fct CoPt, +1% uniaxial strain along [001] / optB88-vdW / electronic DOS in a window of about ±0.2 eV centered on the Fermi energy 1.128 states/eV per atom / mean Fermi speed 3.707 10⁵ m/s / spin polarization near the Fermi level -64.86 % / max. atomic spin moment ms 1.822 μ_B / strain energy 0.696 meV atom⁻¹ / uniaxial stress (tension positive) 2.068 GPa; vs expt.: CoPt (P4/mmm): ordered moment = 1.7 μB (for Co, on a powder)
hexagonal vanadium digermanide in P6_222, -2% biaxial strain in the (0001) plane / MGGAC (remark: doubtful: the average over energy may be far from the value at the Fermi level itself, and can even change the other way) / electronic DOS in a window of about ±0.2 eV centered on the Fermi energy 0.584 states/eV per atom
orthorhombic molybdenum diphosphide in Cmc2_1, +1.5% uniaxial strain along [100], other dimensions held / r²SCAN+D3(BJ) / electronic DOS in a window of about ±0.2 eV centered on the Fermi energy 0.166 states/eV per atom / strain energy 3.346 meV atom⁻¹ / uniaxial stress (tension positive) 4.792 GPa
tetragonal Ni2CuAl4 in I4/mmm / hybrid DFT (HSE06) / electronic DOS in a window of about ±0.2 eV centered on the Fermi energy 0.263 states/eV per atom
tetragonal LaBiS in P4/nmm, -2.4% biaxial strain in the (001) plane, other dimensions held / DFT (r2SCAN) (remark: doubtful: the k-mesh, or the interpolation on it, may be too coarse) / electronic DOS in a window of about ±0.2 eV centered on the Fermi energy 0.084 states/eV per atom
tetragonal ScTiRh2 in P4/mmm / r²SCAN-L / electronic DOS in a window of about ±0.2 eV centered on the Fermi energy 0.723 states/eV per atom / mean Fermi speed 3.375 10⁵ m/s
monoclinic CoPdNi2Si4 in Pm, +3% biaxial strain in the (001) plane / DFT (LDA) / electronic DOS in a window of about ±0.2 eV centered on the Fermi energy 0.288 states/eV per atom
Ga2B2As3Sb in P3m1 / AM05 / electronic DOS in a window of about ±0.2 eV centered on the Fermi energy 0.188 states/eV per atom
Sr2NiAg in P63/mmc, on the lattice of Sr2NiCu / DFT (r2SCAN) / electronic DOS in a window of about ±0.2 eV centered on the Fermi energy 0.758 states/eV per atom / VRH shear modulus G 9.60 GPa / VRH-averaged elastic modulus E 26.62 GPa / elastic stiffness coefficient c11 75.84 GPa / elastic stiffness coefficient c12 51.68 GPa / elastic stiffness coefficient c13 18.68 GPa
orthorhombic TaVMo in Imma, +3.6% shear strain between [010] and [001] / r²SCAN+SOC / electronic DOS in a window of about ±0.2 eV centered on the Fermi energy 0.458 states/eV per atom
orthorhombic MoNi3 in Pmmn / DFT-PBEsol / electronic DOS in a window of about ±0.2 eV centered on the Fermi energy 0.779 states/eV per atom
tetragonal CsFe2Sb2 in I4/mmm / DFT-PBEsol / electronic DOS in a window of about ±0.2 eV centered on the Fermi energy 0.524 states/eV per atom / spin polarization near the Fermi level 33.09 % / elastic stiffness coefficient c11 44.79 GPa / elastic stiffness coefficient c12 58.54 GPa / elastic stiffness coefficient c13 37.82 GPa / elastic stiffness coefficient c33 65.89 GPa